Formula	Symmetry	System	Functional	V/N [Å3/atom]	expt.
rhombohedral NaVSe2	No. 166	-	DFT (PBEsol)	20.3	-
monoclinic Cu6SnMoS8	No. 6	+0.5% equibiaxial strain in (001)	DFT (PBEsol)	18.5	-
HfNbN2	Imma	at 2.5 GPa	DFT (PBEsol)	10.8	-
monoclinic CoPdGe2	No. 4	-	DFT-LDA	13.5	-
tetragonal LiPd2Sn2	No. 129	-	SevenNet-0 (machine-learned potential)	22.0	-
cubic InF3	No. 221	-	r2SCAN meta-GGA	17.8	InF3 (R-3c): volume = 15.19 Å³/atom (diffraction)
hexagonal TaAs	No. 187	-	PET-OMAD-S (machine-learned potential)	17.1	-
rhombohedral Ga3Al2As3Bi2	No. 160	-	MACE-MPA-0 (machine-learned potential)	27.6	-